Computed values

TiS3 (titanium trisulfide) (No. 63) by DFT-HSE06 -> computed smallest direct gap 1.00 eV, computed band-gap energy (incl. SOC) 1.00 eV; vs experiment: TiS3 (P21/m): band gap 1.07 eV (optical absorption), band gap 0.9 eV (77 K, photocurrent spectroscopy)
paraelectric lithium tantalate by DFT-r2SCAN -> bulk elastic modulus 165 GPa; vs experiment: LiTaO3 (R3c): bulk modulus 125.9 GPa (single crystal, 298 K, constant E, Reuss value from measured single-crystal elastic constants)
Mg6Pd2Zn (P-3m1) by DFT-r2SCAN -> CIE L* 89, CIELAB a* -2, color parameter b* 2, chroma (C*ab) 2
Ba2Ga2Ge2As (C2/m) by DFT-r2SCAN -> formation enthalpy -0.64 eV atom⁻¹
Np3PbCs3S8 (No. 166) by r²SCAN+rVV10 -> average Cs Bader charge 0.81 e, average Pb Bader charge 1.02 e, average Np Bader charge 2.00 e, average S Bader charge -1.18 e
Zn3Ni2Hf (No. 191) by DFT-r2SCAN -> average Bader volume of Hf 15.4 Å^3, average Bader volume of Ni 13.8 Å^3, average Bader volume of Zn 13.3 Å^3
Yb (ytterbium) (No. 225) by DFT-r2SCAN -> shear modulus 11.4 GPa, Young modulus 29.0 GPa, Poisson coefficient 0.27, D_calc 8.18 g/cm³, bulk modulus 21.0 GPa, elastic anisotropy (universal index) 11; vs experiment: shear modulus 9.9 GPa (CRC handbook value), Young's modulus 23.9 GPa (CRC handbook value), Poisson's ratio 0.207 (fcc), density 6.966 g/cm³ (β (fcc)), bulk modulus 13.2 GPa
alpha-quartz germania by r²SCAN shifted to the HSE06 gap -> direct absorption onset at α = 1 μm⁻¹ 5.81 eV, computed offset of the absorption onset above the band gap 0.34 eV, direct absorption onset at α = 10 μm⁻¹ 6.16 eV, direct optical absorption coefficient α at λ = 589 nm 0.00 per μm, η_max of an ideal 0.5 μm thick solar cell (direct transitions only) 0.0 %
PdAgF4 (No. 140) by DFT-r2SCAN -> magnetic moment 0.17 μ_B/atom
Ga3Hf4 (No. 191) by DFT-r2SCAN -> mean atomic volume 18.4 Å^3/atom
Sn4Y3Ba2 (No. 14) by DFT-r2SCAN -> maximum ρλ over the transport axes 311 ×10⁻¹⁶ Ω m², spin polarization of the current 42 %
V5Ge2As (No. 140) by DFT-r2SCAN -> size of the As NMR quadrupolar coupling CQ 43.8 MHz, As NQR frequency ν_NQR (highest line) 21.9 MHz
AuCu14Mn (No. 38) by DFT-r2SCAN -> total DOS at the Fermi energy calculated with SOC 0.29 per eV per atom
AgBa3Sb2O9 (No. 164) by DFT-r2SCAN -> mean atomic volume 14.4 Å^3/atom
MnInF5 (C2/c) by r²SCAN+U shifted to the HSE06 gap -> refractive index for 589 nm light polarised parallel to the c-axis 1.47, refractive index nb at 589 nm 1.50, n(589 nm) for E ⊥ bc 1.50
C10H14S2 (No. 15) by r²SCAN+rVV10 -> occupation n_2p per C atom 3.2, occupation n_1s per H atom 0.7, band center ε_1s − E_VBM of occupied H states -5.71 eV, occupation n_3p per S atom 4.2, band center ε_3p − E_VBM of occupied S states -2.62 eV
IrSr3Ba (No. 31) by r²SCAN+rVV10 -> occupation n_5p per Ba atom 6.0, normalized first moment of the occupied Ba 5p projected density of states about EF -14.15 eV, occupation n_5d per Ir atom 8.9, normalized first moment of the occupied Ir 5d projected density of states about EF -1.76 eV
Cr3Hf2Si (No. 194) by DFT-r2SCAN -> EFG Vzz (Hf) -8.63 ×10²¹ V/m², electric field gradient asymmetry η at the hafnium nucleus 0.32, size of the Hf NMR quadrupolar coupling CQ 703 MHz, Hf NQR frequency ν_NQR (highest line) 149 MHz, EFG Vzz (Cr) 4.68 ×10²¹ V/m², electric field gradient asymmetry η at the chromium nucleus 0.69
Os2ReLa2B5 (No. 5) by DFT-r2SCAN -> dNN(B–B) 1.68 Å, Os–B nearest-neighbor distance 1.98 Å, Re–B nearest-neighbor distance 2.20 Å, La–B nearest-neighbor distance 2.73 Å
HfCu3Te4 (No. 215) by r²SCAN+rVV10 -> average Bader volume of Cu 16.5 Å^3, average Bader volume of Hf 15.0 Å^3, average Bader volume of Te 35.6 Å^3
CoTa2O6 (cobalt tantalate) (No. 150) by r²SCAN+U -> formation enthalpy -2.80 eV atom⁻¹
Ga3PdLa2 (No. 69) by DFT-r2SCAN -> interband part of Im ε(ω) at a photon energy of 0.5 eV 72, interband part of Im ε(ω) at a photon energy of 0.75 eV 46, interband part of Im ε(ω) at a photon energy of 1 eV 25, interband part of Im ε(ω) at a photon energy of 1.25 eV 21, interband part of Im ε(ω) at a photon energy of 1.5 eV 17, interband part of Im ε(ω) at a photon energy of 2 eV 13
Al3Cu2PdZrSc2 (No. 38) by DFT-r2SCAN -> reflectance at 450 nm 51 %, reflectance at 550 nm 50 %, reflectance at 633 nm 52 %, reflectance at 650 nm 52 %
CrYSe3 (No. 62) by DFT-r2SCAN -> elastic constant C11 74.7 GPa, elastic constant C12 42.4 GPa, elastic constant C13 51.2 GPa, elastic constant C22 150 GPa, elastic constant C23 40.2 GPa, elastic constant C33 151 GPa
MgS (magnesium sulphide) (No. 160) by DFT-r2SCAN -> DOS effective mass md* of the conduction band 0.28 m0, conduction band effective density of states Nc at 300 K 3.7e+18 cm^-3, E_CB2 − E_CB1 1.37 eV, effective mass of holes 1.6 m0, hole DOS mass mdh 2.3 m0, effective density of states in the valence band at 300 K 8.6e+19 cm^-3
LiTiO(PO4) (P-1) by r²SCAN shifted to the HSE06 gap -> n(0) 1.87, optical permittivity ε_opt 3.49, index of refraction at 589 nm 1.91, static electronic birefringence 0.191, optical anisotropy Δn (589 nm) 0.212, V-number 30
Y5Au2Si2 (Cmce) by DFT-r2SCAN -> plasma frequency ωp 2.18 eV, RMS Fermi velocity 2.51 ×10⁵ m/s, ρλ 28.7 ×10⁻¹⁶ Ω m², minimum plasma energy ħω_p 1.37 eV, highest plasma frequency ωp in any direction 2.71 eV, product of bulk resistivity and mean free path (ρ0λ) along the optimal axis 19.2 ×10⁻¹⁶ Ω m²
Co12Lu2P7 (No. 174) by DFT-r2SCAN -> average Lu Bader charge 1.69 e, average Co Bader charge 0.11 e, average P Bader charge -0.68 e
HfNi2Pd (P4/mmm) by DFT-r2SCAN -> mean ε2 over 800–2500 nm (interband only, no Drude term) 13
Al4Ga3MgBa2 (No. 115) by DFT-r2SCAN -> DOS at EF 0.24 per eV per atom
Hg2OCl (No. 15) by r²SCAN+rVV10 -> mean atomic volume 22.2 Å^3/atom; vs experiment: volume 20.19 Å³/atom (diffraction)
Ga3Ag4Mg (No. 12) by DFT-r2SCAN -> formation enthalpy -0.01 eV atom⁻¹